First-principles data

PtSe$_4$Zr in P$\bar{3}$m1, trigonal, uniaxial strain ∥ [11$\bar{2}$0]: -1%
functional: PBE+D3(BJ)
volume: 22.1 Å³/atom

Ni$_3$Pd in Pmmm, orthorhombic
functional: EAM (force field)
minimum optical phonon frequency ω$_{min}$ at the Γ point (imaginary modes negative): 110.3 cm^-1

ilmenite LiNbO$_3$
functional: DFT (PBE)
remark: doubtful: it includes the strain energy of another functional's geometry
total energy with respect to the C2/m structure: -31.93 meV atom⁻¹

diamond-cubic Ge in Fd-3m
functional: DFT (PBE)
volume: 24.0 Å³/atom
experiment: volume = 22.64 Å³/atom (298 K, diffraction)

monoclinic GaInO$_3$ in C2/m, monoclinic
functional: DFT (PBEsol)
volume: 12.4 Å³/atom
experiment: GaInO3 (P63/mmc): volume = 11.42 Å³/atom (diffraction)

L11 CuNi
functional: DFT (PBE)
heat of formation: 0.01 eV/atom

HfS2 in Pa-3
functional: hybrid DFT (HSE06)
calculated direct band gap: 1.447 eV

AlBi2FeO6 in Fm-3m, No. 225
functional: DFT (PBEsol)
remark: doubtful
average DOS within approximately ±0.2 eV of the Fermi level: 0.400 states/eV per atom
largest on-site spin moment: 0.892 μ_B

GeHfPd$_4$ in P$\bar{6}$m2, hexagonal
functional: SevenNet-l3i5 (machine-learned potential)
volume: 16.2 Å³/atom

Co$_4$NbTi in F$\bar{4}$3m, cubic, under biaxial strain of -0.75% in the (001) plane
functional: DFT (PBE)
average DOS within approximately ±0.2 eV of the Fermi level: 1.469 states/eV per atom
spin polarization around the Fermi energy: -8.88 %
largest on-site spin moment: 0.367 μ_B
strain-induced change in total energy: 1.643 meV atom⁻¹
mean in-plane stress σ$_∥$ (positive = tensile): -2.741 GPa

tetragonal rutile O$_2$V, under biaxial strain of +2.4% in the (110) plane
functional: DFT (PBEsol)
perpendicular strain ε$_⊥$ along the (110) normal: -0.893 %

Cd$_3$S$_2$Te in P3m1, trigonal
functional: Stillinger-Weber (force field)
minimum optical phonon frequency ω$_{min}$ at the Γ point (imaginary modes negative): 58.50 cm^-1

Co$_4$GeSi$_3$ in R3, rhombohedral, under biaxial strain of +1% in the (0001) plane
functional: DFT (PBE)
strain-induced change in total energy: 2.432 meV atom⁻¹
mean in-plane stress σ$_∥$ (positive = tensile): 3.639 GPa

TiSi2O6 in C222
functional: DFT (PBEsol)
lattice constant a: 5.156 Å
lattice parameter b: 9.436 Å
c lattice constant: 5.825 Å
density ρ: 2.344 g/cm3
avg. NN distance r$_{NN}$: 1.643 Å
d$_{min}$(Ti–first shell): 1.801 Å

NbW2MoS8 in Imm2
functional: PBE+D3(BJ)
lattice constant a: 3.191 Å
lattice parameter b: 23.90 Å
c lattice constant: 5.529 Å
density ρ: 6.401 g/cm3
avg. NN distance r$_{NN}$: 2.412 Å
d$_{min}$(W–first shell): 2.414 Å

orthorhombic CsPbBr3 in Pnma, +2% uniaxial strain along [100]
functional: MACE-MPA-0+D3(BJ) (machine-learned potential)
strain-induced change in total energy: 0.528 meV atom⁻¹
longitudinal stress in uniaxial tension (+) or compression (−): 0.219 GPa

BInN$_2$ in P$\bar{4}$m2, tetragonal
functional: DFT (PBE)
heat of formation: 0.07 eV/atom

TiSe2 in Fm-3m, at 2 GPa
functional: HSEsol
total magnetic moment per atom: 0.04 μB/atom

Cu$_2$P$_2$Se$_7$ in C2/m, monoclinic
functional: MACE-MPA-0 (machine-learned potential)
remark: without LO-TO splitting
maximum zone-center phonon frequency (no LO-TO splitting): 283 cm^-1

B2 AuLu
functional: DFT (PBE)
second-order elastic constant C$_{44}$: 40.47 GPa
Poisson's ratio (Hill): 0.334
longitudinal wave velocity of the polycrystalline aggregate: 3.193 km/s
isotropic aggregate V$_S$: 1.596 km/s
Debye temperature from elastic constants: 190.5 K

Mg$_4$S$_2$SeTe in Cm, monoclinic
functional: DFT (PBEsol)
calculated E$_{gap}$: 1.88 eV

Co$_2$Ti$_2$Zr in I4/mmm, tetragonal
functional: DFT (PBEsol)
density of states at the Fermi level: 1.379 states/eV per atom

GdRuNiSi2 in I-4m2, +2.25% uniaxial strain along [001]
functional: SevenNet-l3i5 (machine-learned potential)
volume: 16.2 Å³/atom

TiSSe, sheet
functional: DFT (PBE)
electron affinity (EA): 5.67 eV